DFT results

Compound	Space group	System	Method	Remark	Result	expt.
Ti3Cu2Al	P4/mmm	-	r2SCAN	-	compression modulus 132 GPa	-
K1 La1 O6 Sn2	I-42m, #121	-	optB88-vdW	doubtful	harmonic mean of the directional hole effective masses 1.420 m₀	-
Se6 Te1 Ti2	C2/m, #12	-	r2SCAN+rVV10	-	atomic volume 25 A^3/atom	-
Al3 Co3 Ti2	R-3m, #166	-	PBEsol	-	lowest zone-centre optic mode frequency (negative when imaginary) 123.8 1/cm	-
RuAuP	F-43m	-	PET-OMat-S (machine-learned potential)	-	lowest zone-centre optic mode frequency (negative when imaginary) 170.7 1/cm	-
Br4 Cl2 In2 Pd1	I4/mmm, #139	uniaxially strained by -1.5% along [001]	r2SCAN	-	cell length a 7.245 Å; lattice parameter c 9.770 Å; density ρ 4.705 g/cc; average distance from each atom to its closest neighbor 2.665 Å; shortest center-to-vertex distance in the Cl coordination polyhedron 2.326 Å; distance from Cl to its farthest first-shell neighbor 2.326 Å	-
Al1 As8 Ga3 In4	P-4m2, #115	at the lattice parameters of In4Ga3AlSb8	PBEsol	-	optical reflectance for 589 nm light 41.06 %; refractive index n (λ = 589 nm) 3.257; absorption index k at 193 nm 1.945	-
C1 O1 Te1	R3m, #160	-	optB88-vdW	-	harmonic mean of the directional hole effective masses 1.486 m₀	-
O6 Pb1 V2	P-31m, #162	-	r2SCAN+rVV10	-	calculated E_gap 0.5 eV	O6 Pb1 V2 (Pnma): band gap 2.6 eV
Cu1 O2 Tl1	P63/mmc, #194	(0001) plane strained biaxially by +3%	PBEsol	-	atomic volume 16 A^3/atom	-
Se3 Sn2 Sr1	Immm, #71	-	PBEsol	-	Debye temperature from elastic constants 228.5 K	-
Ge1 Mn2 Si1	P21, #4	(001) plane strained biaxially by -0.8%	HSE06	-	calculated E_gap 0.0 eV	-
Cd1 O2 S12 Si4 Sr4 Zn1	P-4, #81	uniaxially strained by +2% along [100]	r2SCAN+D3(BJ)-ATM	-	atomic volume 23 A^3/atom	-
Ba1 Ca1 Mn1 O4	I4mm, #107	uniaxially strained by +0.5% along [001]	r2SCAN+rVV10	-	calculated E_gap 1.0 eV	-
Cl6 Cs1 Ta1	F-43m, #216	-	HSE06+BSE	-	binding energy E_b of the lowest-energy direct exciton 2.587 eV; first bright exciton energy E_X 2.285 eV	-
CsBe4As3	P4/mmm	-1.5% uniaxial strain along [001]	PBEsol+D3	-	CBM effective mass 0.34 m₀	-